DFT results

Q: What does GAM give for the magnesium zinc nitride Mg2ZnN2 (space group I4/mmm)?
A: The mean atomic volume is 12 Å³/atom.

Q: What does optB86b-vdW give for Cd2SnGeAs4 (space group C2) (remark: doubtful: it includes the strain energy of another functional's geometry)?
A: The enthalpy of mixing ΔH_mix from the I-42d end members CdSnAs2 and CdGeAs2 is 2.624 meV per atom.

Task: estimate the GAM result for ZnMgGeO4 (space group Imma).
Answer: average electronic part of the relative permittivity 3.674 and long-wavelength refractive index n∞ averaged over polarisation directions 1.917

Q: What does SevenNet-l3i5 (machine-learned potential) give for Sr2CaNi9 intermetallic (space group R3m)?
A: The bulk modulus B is 96 GPa.

Task: estimate the HSE06+D3 result for AgGaP2Se6 (space group C2).
Answer: mean nearest-neighbor distance dNN(Se) 2.191 Å

Task: estimate the DFT-HSE06 result for a Mo dopant on a Nb site (3-fold site) in niobium nitride (space group P-62m) (substitution level 1/18).
Answer: substitution energy E_sub 1.9 eV

Task: estimate the DFT-PBEsol result for Co2Pt2Ni5 (space group C2/m).
Answer: electronic DOS in a window of about ±0.2 eV centered on the Fermi energy 1.246 states/eV per atom, spin polarization near EF -69.09 %, Hill-averaged shear modulus GH 109.5 GPa, modulus of elasticity (Hill average) 285.3 GPa, maximum site-projected spin moment 1.832 μ_B and polycrystalline Poisson's ratio ν (Hill average) 0.303

Q: What does DFT-r2SCAN give for zinc telluride (space group P63mc)?
A: The mean atomic volume is 29 Å³/atom.
As measured, ZnTe (F-43m) has a volume of 28.22 Å³/atom (diffraction).

Task: estimate the DFT-r2SCAN result for a neutral Ta vacancy in TaNb5C3 (space group R3) (36-atom cell).
Answer: electronic DOS in a window of about ±0.4 eV centered on the Fermi energy 0.487 states/eV per atom

Q: What does DFT-r2SCAN give for K3NaCu4S4 (space group C2/m)?
A: The electron effective mass is 0.19 m_e.

Q: What does WC give for a (110) slab of strontium orthostannate (space group Cmce) (13.0 Å thin film)?
A: The E_surf is 1.2 J m-2.

Task: estimate the DFT-HSE06 result for Cl substituting for O (site 11 of 12) in Fe9Al15O32 (space group C2/m) (1 in 32) (remark: not the ground state).
Answer: total spin magnetic moment of the cell 36 μ_B and maximum site-projected spin moment 3.650 μ_B

Task: estimate the optB88-vdW result for the (110) surface of FeIr2Rh (space group Pmm2) (6.5 Å film) (remark: not the ground state).
Answer: workfunction 5.1 eV

Q: What does r2SCAN+SOC give for the calcium yttrium zirconium arsenide CaY2ZrAs4 (space group P2/m)?
A: The electronic DOS in a window of about ±0.4 eV centered on the Fermi energy is 0.138 states/eV per atom.

Q: What does DFT-r2SCAN give for Pt substituting for Ni in Ru2NiCuAl4 (space group Cm) (1 in 4)?
A: The length of lattice vector a is 5.716 Å, the unit cell dimension b is 5.716 Å, the unit-cell parameter c is 6.964 Å, the average of the 8 shortest interatomic distances from the doping site is 2.592 Å and the relative variation of the volume per atom is 1.146 %.

Task: estimate the HSE06+D3(BJ) result for a neutral S antisite on the Te site (site 3 of 3) in ordered GaTe0.375Se0.125S0.5 (space group P1) (32-atom cell, μi = μi(pure element)) (remark: doubtful: it includes the strain energy of another functional's geometry).
Answer: energy of formation -0.6 eV

Q: What does DFT-r2SCAN give for Al substituting for Ni in FePtNi2 (space group P4/mmm) (1 in 16) (remark: doubtful: it includes the strain energy of another functional's geometry)?
A: The substitution energy E_sub is -1.1 eV.

Q: What does DFT-HSE06 give for a Zn dopant on a S site in β-gallium(II) sulfide (x_Zn = 25%)?
A: The computed E_LUMO − E_HOMO is 0.000 eV.

Q: What does DFT-r2SCAN give for a neutral H interstitial defect in sodium orthotitanate (space group P-1) (supercell of 36 atoms)?
A: The largest displacement magnitude among host-lattice atoms is 0.697 Å.

Task: estimate the DFT-HSE06 result for a (100) film of Ta4W intermetallic (thickness ≈ 7 Å, indexed as {210} in the underlying cubic cell, V substituted for the outermost Ta).
Answer: electronic DOS in a window of about ±0.2 eV centered on the Fermi energy 0.783 states/eV per atom

Q: What does DFT-PBEsol give for the manganese silver indium selenide MnAgIn2Se4 (space group I-42m)?
A: The enthalpy of formation is -0.3 eV per atom.

Task: estimate the r2SCAN+SOC result for As substituting for P in W3P (space group C2) (1 in 8) (remark: doubtful: it includes the strain energy of another functional's geometry).
Answer: substitution energy E_sub 1.6 eV

Q: What does mTASK give for a (001) slab of Mg5Pt2 intermetallic (space group C2/c) (7.5 Å thin film)?
A: The electronic DOS in a window of about ±0.2 eV centered on the Fermi energy is 0.342 states/eV per atom.

Q: What does DFT-r2SCAN give for the titanium niobium phosphide Ti2NbP (space group Cmcm)?
A: The crystal density is 5.859 g/cm³, the ⟨dNN⟩ is 2.526 Å, the length of lattice vector a is 3.435 Å, the unit cell dimension b is 9.460 Å, the unit-cell parameter c is 7.661 Å and the mean Nb–neighbor distance (15 nearest neighbors) is 3.008 Å.